Simulation summary

Compound & Space group & experiment & Functional & Cell volume per atom [Å³/atom] \\
\hline
hexagonal NaZnSb & P6$_{3}$mc, #186 & NaZnSb (P4/nmm): volume 24.61 Å³/atom (diffraction) & HSE06 & 22.8 \\
cubic GeTe & Fm-3m & volume 27.27 Å³/atom (diffraction) & PBE & 27.2 \\
LiAuIn2 & Cmcm & - & r2SCAN & 21.6 \\
α-NaAlH$_{4}$ & - & volume 11.92 Å³/atom (diffraction) & r2SCAN & 11.3 \\
AgMn3O6 & C2/m & - & r2SCAN+U & 11.7 \\
rhombohedral Co$_{3}$MnSe$_{8}$ & R-3, #148 & - & r2SCAN & 18.2 \\
rhombohedral BaAcScHfO$_{6}$ & R3, #146 & - & r2SCAN & 14.2 \\
orthorhombic W$_{2}$IrB$_{2}$ & Fddd, #70 & - & r2SCAN & 13.4 \\
tetragonal Tl$_{6}$VI$_{8}$ & I4/mmm, #139 & - & r2SCAN+U+rVV10 & 38.7 \\
rhombohedral Sc$_{2}$Zr$_{2}$NS$_{3}$ & R3m, #160 & - & r2SCAN & 16.2 \\
rhombohedral AgPt$_{2}$O$_{4}$ & R-3m, #166 & - & r2SCAN & 12.8 \\
orthorhombic RbAlO$_{2}$ & Pna2$_{1}$, #33 & RbAlO2 (Fd-3m): volume 15.47 Å³/atom (diffraction) & PBE & 16.1 \\
orthorhombic BaAuI & Pnma, #62 & - & r2SCAN+rVV10 & 35.0 \\
rhombohedral TlBiF$_{6}$ & R-3, #148 & - & r2SCAN & 17.6 \\
ZnCoVO4 & Imma & - & r2SCAN+U & 10.5 \\
monoclinic K$_{5}$As$_{2}$O$_{4}$(N$_{3}$)$_{3}$ & Cm, #8 & - & r2SCAN+rVV10 & 17.5 \\